Calculated properties

r²SCAN run on Dy₃Sc₂Ga₃O₁₂ [Ia3̄d] finished: r2SCAN-calculated ε_inf = 3.92
r²SCAN run on AgGa₆Br₆Cl₅ [P1] finished: r2SCAN-calculated ε_inf = 4.36
r²SCAN run on Lu₈Si₄O₁₉(O₂) [P1] finished: r2SCAN-calculated ε_inf = 3.40
r²SCAN run on LiAlAs [P3̄m1] finished: r2SCAN-calculated ε_inf = 8.41
r²SCAN run on calcite-type indium(III) borate finished: r2SCAN-calculated ε_inf = 3.42
r²SCAN run on yttrium(III) fluoride [P3̄c1] finished: r2SCAN-calculated ε_inf = 2.65; vs experiment: YF3 (Pnma): electronic permittivity = 2.453 (along c, 295 K, polarized infrared reflectance)
r²SCAN run on NaLaTi2O6 [Pmn21] finished: r2SCAN-calculated ε_inf = 5.77
r²SCAN run on RbLiO [Pnma] finished: r2SCAN-calculated ε_inf = 2.94
r²SCAN run on Si33C31 [Pm] finished: r2SCAN-calculated ε_inf = 6.92
r²SCAN run on Na₄CuSc₂In₃ZrS₁₂ [P2₁/m] finished: r2SCAN-calculated ε_inf = 6.35
r²SCAN run on NaAg3HfTe4 [P-43m] finished: r2SCAN-calculated ε_inf = 5.88
r²SCAN run on KSiB₃ [R3̄m] finished: r2SCAN-calculated ε_inf = 7.41